Calculated properties

When BaCo2O6 in P-31m is calculated with mBEEF, the V/N is 13.3 Å3/atom.
We ran mBEEF on L12 AgCu3 in Pm-3m (remark: doubtful) and found that its mean density of states in a window of roughly ±0.2 eV centred on EF is 0.325 states/eV per atom and its ⟨vF⟩ is 9.271 10⁵ m/s.
When orthorhombic CuHf in Pmma (keeping the HfPd lattice) is calculated with r2SCAN, the mean NN distance is 2.794 angstrom and the mean bond length between the Cu site and its 12 nearest neighbours is 2.950 angstrom.
We ran optB88-vdW on triclinic ordered SrAs0.25P2.75 in P1 and found that its V/N is 24.4 Å3/atom.
We ran PBEsol on monoclinic SnHfSi2CGe3 in Cm and found that its V/N is 19.6 Å3/atom.
When trigonal In2NP in P3m1 (at p = 1 GPa) is calculated with PBEsol (remark: without LO-TO splitting), the maximum zone-center phonon frequency (no LO-TO splitting) is 529 cm^-1.
We ran PBEsol+D3(BJ) on monoclinic N in C2/c (at p = 6 GPa) (remark: without LO-TO splitting) and found that its maximum zone-center phonon frequency (no LO-TO splitting) is 2446 cm^-1. Experimentally, N2 (Pa-3) at ambient pressure has a highest zone-centre phonon of 2328 cm⁻¹ (Raman).
We ran PET-OMat-S (machine-learned potential) on tetragonal SnPt2Ca in P4/mmm and found that its lowest ω_opt(Γ) (< 0 if imaginary) is 49.55 cm^-1.